1. anatase (TiO₂), +2% uniaxial deformation along [001]: revPBE volume 12.0 Å³/atom; vs lab value: unstrained TiO2 (I41/amd): volume = 11.36 Å³/atom (diffraction)
2. GeS [P6₃/mmc, hexagonal]: WC (remark: doubtful: it includes the strain energy of another functional's geometry) ΔE relative to the B1 phase 98.39 meV atom⁻¹